Calculated properties

Formula, Symmetry, System, Method, Remark, Highest optical phonon frequency at Γ [cm⁻¹], experiment
TaPbSe₂, P-6m2, -, DFT (PBE), without LO-TO splitting, 269, -
ScGaAl₂N₄, P-42m, -, DFT (PBEsol), without LO-TO splitting, 699, -
RbSnBr3, Pm-3m, -1% biaxial strain in the (111) plane, DFT (PBE), without LO-TO splitting, 40, -
ordered Ge₀.₅Sn₀.₅Se₂, P-3m1, -, PBE+D3(BJ), without LO-TO splitting, 271, -
B₂Al₃AsSb₄, Imm2, -, MACE-MPA-0 (machine-learned potential), without LO-TO splitting, 411, -
ZrO₂, P4₂/nmc, +1.2% biaxial strain parallel to (001), SevenNet-l3i5 (machine-learned potential), without LO-TO splitting, 614, "unstrained ZrO2 (tetragonal, P42/nmc): highest zone-centre phonon = 648 cm⁻¹ (powder, Raman spectroscopy)"
Mg₂SiO₄, P-3m1, +1.5% biaxial strain parallel to (10-10), PET-OMat-S+D3(BJ) (machine-learned potential), without LO-TO splitting, 938, "unstrained Mg2SiO4 (spinel, Fd-3m): highest zone-centre phonon = 837 cm⁻¹ (powder, micro-Raman)"
ordered Ta₀.₇₅Nb₀.₂₅Ru, I4/mmm, -, MACE-MPA-0 (machine-learned potential), without LO-TO splitting, 206, -
PbZn5SeTe5, P3m1, -, MACE-MPA-0 (machine-learned potential), without LO-TO splitting, 184, -
RuPdZn₂, Pmm2, -, PET-MAD-S 1.6 (machine-learned potential), without LO-TO splitting, 259, -
Cd₂AsBr, P3m1, fixed Cd₂AsCl cell, DFT (PBE), without LO-TO splitting, 205, -
CuAlF₂Cl₂, P4mm, -, DFT (LDA), doubtful; without LO-TO splitting, 725, -